r²SCAN+U, with HSE06's ε∞ predicts that Zn2Fe3GaO8 (No. 166) has a static dielectric constant of 13.7.
r²SCAN gives Sc2GeO5 (No. 15) a static dielectric constant of 17.6.
r²SCAN+U, with HSE06's ε∞ predicts that Na2Cu5Si4O14 (No. 2) has a static dielectric constant of 5.9.
r²SCAN+U, with HSE06's ε∞ gives MgNi4O8 (No. 166) a static dielectric constant of 10.1.
Experiment gives BaO (Fm-3m) a static permittivity of 31.1 (two-terminal capacitance at 1 MHz). r²SCAN gives B1 barium oxide a static dielectric constant of 59.3.
r²SCAN+U gives Mo2O4(P2O7) (No. 62) a static dielectric constant of 7.6.
HSEsol gives ZnAlPSe (No. 160) a static dielectric constant of 9.2.
r²SCAN+rVV10 gives MgB2O4 (C2/c) a static dielectric constant of 7.8.
r²SCAN0 gives YHfF7 (No. 4) a static dielectric constant of 6.9.
PBE0 gives γ-dicalcium silicate (No. 62) a static dielectric constant of 7.6.
r²SCAN, with HSE06's ε∞ gives SrLaMnNbO6 (No. 4) a static dielectric constant of 30.2.
r²SCAN gives Be3Si9B36C (No. 160) a static dielectric constant of 11.4.
r²SCAN gives NaInW2O8 (sodium indium tungstate) (No. 13) a static dielectric constant of 11.8.
r²SCANh gives Be2Sn2As3P (C2) a static dielectric constant of 12.2.
HSEsol predicts that In3AlP4 (No. 121) has a static dielectric constant of 11.2.
HSEsol gives CdBe4Te5 (No. 119) a static dielectric constant of 8.7.
r²SCANh predicts that MgBe2Te3 (No. 9) has a static dielectric constant of 8.1.
PBE0 gives CaNb2O4 (Pbcm) a static dielectric constant of 11.7.
r²SCAN gives SrDy2O4 (No. 62) a static dielectric constant of 19.1.
r²SCAN0 predicts that PbTaF7 (P21/m) has a static dielectric constant of 19.0.
r²SCANh predicts that Li2MgGeO4 (lithium magnesium germanate) (No. 31) has a static dielectric constant of 5.8.
r²SCAN predicts that GaP3O9 (gallium metaphosphate) (No. 9) has a static dielectric constant of 5.9.
r²SCAN, with HSE06's ε∞ predicts that KV3O7 (C2/m) has a static dielectric constant of 11.3.
B3LYP predicts that Y2ScN3 (No. 12) has a static dielectric constant of 89.9.
r²SCAN gives CaSc2O4 (Pnma) a static dielectric constant of 20.0.
r²SCAN+rVV10 gives LaSbS3 (P21/c) a static dielectric constant of 16.8.
In experiments on As2Te2Se (amorphous), the static permittivity is 20. r²SCAN+D4 gives As2Te2Se (No. 166) a static dielectric constant of 223.7.
HSE06 predicts that CdAlBiTe (No. 160) has a static dielectric constant of 13.5.
Experimentally, Mg2Ge (Fm-3m) has a static permittivity of 21.7. r²SCAN predicts that antifluorite magnesium germanide (No. 225) has a static dielectric constant of 19.4.
r²SCANh gives Ca3MoO6 (P21/c) a static dielectric constant of 28.9.
r²SCAN+rVV10 gives MgHgSe2 (No. 122) a static dielectric constant of 12.7.
r²SCAN gives Ce3GeO8 (No. 121) a static dielectric constant of 30.4.